Compound & Symmetry & Case & Method & Remark & Result & observed \\
\hline
wurtzite ZnTe & - & (11-20) plane strained biaxially by -3% & PBEsol+D3 & - & mean atomic volume 27.3 Å^3/atom & unstrained ZnTe (P63mc): volume = 27.59 Å³/atom (diffraction) \\
Lu$_{2}$SiSe & R-3m, #166 & - & DFT-HSE06 & without LO-TO splitting & ω$_{max}$(Γ) 315 cm^-1 & - \\